hexagonal titanium(IV) carbide (TiC) [P6₃/mmc]
functional: r²SCAN
ρ_calc: 4.81 g/cm³
cohesive energy per atom: 6.98 eV atom⁻¹
total density of states (TDOS) at EF: 0.21 per eV per atom
observed: TiC (cubic, Fm-3m): density 4.938 g/cm³; TiC (rock salt, Fm-3m): cohesive energy 7.3 eV per atom

BaI4 [P21]
functional: r2SCAN+rVV10
formation energy per atom: -1.23 eV atom⁻¹

Li2Pt2H3 [Cmmm]
functional: r²SCAN
formation energy per atom: -0.47 eV atom⁻¹

orthorhombic sodium wolframate (Na₂WO₄) [Fddd]
functional: r²SCAN
formation energy per atom: -2.29 eV atom⁻¹
observed: Na2WO4 (Fd-3m): formation enthalpy -2.293 eV/atom (298 K)

orthorhombic Ti₃NiB₄ [Pmmm]
functional: r²SCAN
calculated bandgap: 0.00 eV

rhombohedral Na₂AlO₂ [R3̄m]
functional: GGA-PBEsol
ρ_calc: 2.77 g/cm³
total density of states (TDOS) at EF: 0.07 per eV per atom

orthorhombic Na₁₆In₄S₇ [Cmmm]
functional: r2SCAN+rVV10
magnetization M: 0.00 μB per atom

tetragonal PtI₂Br₂ [I4/mmm]
functional: rev-vdW-DF2
formation energy per atom: 0.00 eV atom⁻¹

orthorhombic dipotassium tetrafluoroberyllate (K₂BeF₄) [Pnma]
functional: HSE
calculated bandgap: 9.63 eV

hexagonal LuRu₃B₂ [P6/mmm]
functional: r²SCAN
volume per atom: 12.8 Å³ per atom
observed: volume 12.88 Å³/atom (diffraction)

hexagonal Li₂PdPt [P6₃/mmc]
functional: r²SCAN
volume per atom: 13.6 Å³ per atom

hexagonal RhSn [P6̄2m], without spin polarization
functional: r²SCAN
volume per atom: 19.5 Å³ per atom
observed: RhSn (P213): volume 16.92 Å³/atom (diffraction)

tetragonal Cs₂HgO₂ [I4/mmm]
functional: r2SCAN+rVV10
magnetization M: 0.00 μB per atom

hexagonal yttrium indate [P6₃cm]
functional: at 0 K, r2SCAN
max. clamped EO coefficient rij: 1.28 pm/V
clamped n³r along the optimal direction: 10.7 pm/V
maximum clamped EO figure of merit n³r/εr (εr in the field direction): 0.86 pm/V

tetragonal Ca₂Pd [I4/mmm]
functional: a learned potential, which relaxed it where DFT didn't
volume after relaxation with a machine-learning potential only: 27.88 Å³ per atom
formation energy ΔEf predicted by a machine-learned interatomic potential (MLIP) for its own relaxed structure: -0.449 eV atom⁻¹
E_hull (ML potential only, no DFT relaxation): 67 meV/atom

chalcopyrite zinc silicon diarsenide [I4̄2d]
functional: a calculation of effective masses (r2SCAN on HSE06's structure, without spin-orbit coupling)
average hole effective mass: 0.35 m_e
electron DOS mass: 0.56 m_e
lightest principal electron mass: 0.30 m_e
electron effective mass in the heaviest direction: 0.66 m_e
energy separation to the next conduction band at the CBM: 0.16 eV
hole density-of-states effective mass: 0.39 m_e

rhombohedral zinc(II) chloride (ZnCl₂) [R3]
functional: HSE
calculated minimum direct band gap: 5.77 eV

monoclinic Pb₅Sn(CO₃)₆ [Cm]
functional: r²SCAN
magnetization M: 0.00 μB per atom

cubic BaPdAs [P2₁3]
functional: r2SCAN+rVV10
formation energy per atom: -1.07 eV atom⁻¹

tetragonal Zr₂N [P4₂/mnm]
functional: GGA-PBEsol
bulk resistivity at room temperature: 22.6 μΩ cm

orthorhombic SrNiSi [Pnma]
functional: r2SCAN+rVV10
volume per atom: 21.7 Å³ per atom

orthorhombic Na₂InPb [Pmmm]
functional: r2SCAN+rVV10
volume per atom: 26.4 Å³ per atom

PbSeO4 [Pmn21]
functional: r²SCAN
volume per atom: 16.2 Å³ per atom
observed: PbSeO4 (Pnma): volume 14.37 Å³/atom (diffraction)

orthorhombic CsCuZrSe₃ [Cmcm]
functional: r²SCAN
volume per atom: 27.1 Å³ per atom
observed: volume 26.32 Å³/atom (153 K, diffraction)